DFT results

When Nb2CoIrSi2 [P-4m2] (2 + 2 superlattice) is calculated with PET-OMat-S (machine-learned potential), the bulk modulus is 188 GPa.
We ran HSEsol on Rb2Zn2AsP [P-6m2, no. 187] (SL with (m, n) = (1, 1)) and found that its volume is 26.7 Å³/atom.
We ran SevenNet-l3i5 (machine-learned potential) on LaTeO [Cmce, no. 64] and found that its volume is 23.7 Å³/atom.
When CaCoAuGe2 [I-4m2] is calculated with PBEsol, the elastic constant C13 is 77.52 GPa, the elastic constant C33 is 165.3 GPa, the elastic constant C44 is 45.38 GPa, the highest zone-centre vibration of the computed cell is 245.2 cm⁻¹, the largest spin moment on one atom is 1.125 μB and the Poisson's ratio (Hill average) is 0.309.
We ran r²SCAN on Ca2HfTiSb4 [P21/m] (2 + 2 superlattice) and found that its density is 6.043 g/cm³, its mean distance to the nearest neighbour is 2.929 Å, its lattice constant a is 8.730 Å, its lattice constant b is 4.155 Å, its lattice constant c is 12.05 Å and its β of the conventional cell is 93.85 °.
When Sr2Y2Ag2SeSTe4 [Amm2] is calculated with PBEsol, the volume is 27.1 Å³/atom.
We ran PBEsol on Fe4Al3Si [P4/mmm] and found that its net moment is 0.20 μB/atom.
As measured, ZrC (Fm-3m) has a density of 6.73 g/cm³ (cubic, 293 K) and a = 4.693 Å. When rock-salt ZrC [Fm-3m] is calculated with r²SCAN, the density is 6.556 g/cm³, the mean distance to the nearest neighbour is 2.356 Å, the lattice constant a is 4.711 Å and the mean distance from Zr to its 6 nearest neighbours is 2.356 Å.
We ran WC on TaWRh4Ni2 [Amm2, no. 38] (SL with (m, n) = (1, 1)) and found that its density of states within about 0.4 eV of the Fermi level is 0.648 states/eV per atom.
When TaTiRu2 [Pmma, no. 51] (SL with (m, n) = (1, 1)) is calculated with revTPSS, the calculated band gap is 0.00 eV.
We ran r²SCAN+rVV10 on WCo4Pt [F-43m] and found that its net moment is 1.05 μB/atom.
We ran optB88-vdW on TiRhNi4 [F-43m] and found that its volume is 12.1 Å³/atom.
When PdAg2Au2 [Pmmm] (1 + 1 superlattice) is calculated with PET-OMAD-S (machine-learned potential), the bulk modulus is 148 GPa.
When BaSrLa2N2O2 [R3m, no. 160] (SL with (m, n) = (1, 1)) is calculated with HSE06, the density is 6.192 g/cm³, the mean distance to the nearest neighbour is 2.572 Å, the lattice constant a is 3.749 Å, the lattice constant c is 37.19 Å, the mean distance from Ba to its 6 nearest neighbours is 2.817 Å and the mean distance from Sr to its 6 nearest neighbours is 2.700 Å.
We ran LDA on CuBSeS [I212121] (1 + 1 superlattice) (remark: doubtful) and found that its mean electron mass is 0.39 m_e.
When a two-dimensional (2D) nanosheet of PbAt2 (two stacked monolayers, same orientation, astatine above deeper-lying astatine) is calculated with HSE06, the calculated band gap is 2.49 eV.
We ran LDA on TiNi4 [R-3m, no. 166] and found that its net moment is 0.24 μB/atom.
We ran PET-OMat-S (machine-learned potential) on TaCoMo [P-4m2, no. 115] (SL with (m, n) = (2, 2)) and found that its shear modulus (Hill average) is 69.44 GPa, its Young's modulus (Hill average) is 188.6 GPa, its Poisson's ratio (Hill average) is 0.358, its longitudinal speed of sound in a polycrystal is 5.022 km/s, its transverse speed of sound in a polycrystal is 2.364 km/s and its elastic Debye temperature is 321.5 K.
When CoPt3Al2 [Cm] is calculated with r²SCAN, the density of states within about 0.4 eV of the Fermi level is 0.494 states/eV per atom, the spin polarisation near the Fermi level is -34.76 % and the largest spin moment on one atom is 1.716 μB.
We ran PET-MAD-S 1.6 (machine-learned potential) on AgCu2I2Br2 [P-42m] (2 + 2 superlattice) and found that its elastic constant C44 is 7.42 GPa, its Poisson's ratio (Hill average) is 0.360, its longitudinal speed of sound in a polycrystal is 2.388 km/s, its transverse speed of sound in a polycrystal is 1.116 km/s and its elastic Debye temperature is 120.9 K.
As measured, Cu2GeS3 (Cc) has a formation enthalpy of -214 kJ/mol, or -0.369 eV per atom (by electromotive force measurements). When Cu2GeS3 [Imm2, no. 44] is calculated with PET-OMAD-S (machine-learned potential), the energy of formation is -0.37 eV/atom.
When Cs2AuCuSe2 [C2/m] is calculated with PET-OMat-S+D3(BJ) (machine-learned potential), the volume is 37.0 Å³/atom.
When a two-dimensional (2D) nanosheet of TaS2 is calculated with r²SCAN, the density of states within about 0.2 eV of the Fermi level is 0.767 states/eV per atom.
We ran PBEsol on HfIn3 [I4/mmm, no. 139] and found that its energy of formation is -0.16 eV/atom.
When Y4AgAuMg2 [P4/mmm, no. 123] (SL with (m, n) = (1, 1)) is calculated with r²SCAN, the density is 5.856 g/cm³, the mean distance to the nearest neighbour is 3.190 Å, the lattice constant a is 5.226 Å, the lattice constant c is 7.364 Å, the mean distance from Au to its 8 nearest neighbours is 3.183 Å and the mean distance from Ag to its 8 nearest neighbours is 3.209 Å.
When In4AlBP2Bi4 [C222, no. 21] (SL with (m, n) = (1, 1)) is calculated with r²SCAN, the mean distance from B to its 4 nearest neighbours is 2.428 Å.
We ran HSE06 on NaLiTa2O6 [R3, no. 146] (SL with (m, n) = (1, 1)) and found that its calculated band gap is 5.00 eV.
We ran LDA on Ba2Sr2SeSTe2 [Pm, no. 6] (SL with (m, n) = (2, 2)) and found that its calculated band gap is 1.86 eV.
When MnFeCoGa [Pmm2, no. 25] (SL with (m, n) = (2, 2)) is calculated with PET-OMat-S (machine-learned potential), the shear modulus (Hill average) is 70.14 GPa, the Young's modulus (Hill average) is 181.2 GPa, the Poisson's ratio (Hill average) is 0.292, the longitudinal speed of sound in a polycrystal is 5.344 km/s, the transverse speed of sound in a polycrystal is 2.897 km/s and the elastic Debye temperature is 421.6 K.
When FePtCo2Mn4Pd4 [P1, no. 1] (SL with (m, n) = (2, 2)) is calculated with PBEsol (remark: not the ground state), the net moment is 1.86 μB/atom.
We ran RPA@r²SCAN on ordered W0.5Mo0.5Ru [P4/mmm, no. 123] and found that its energy of formation is 0.09 eV/atom.
We ran r²SCAN+D3(BJ) on HfVTe4 [P-3m1, no. 164] (SL with (m, n) = (1, 1)) and found that its net moment is 0.21 μB/atom.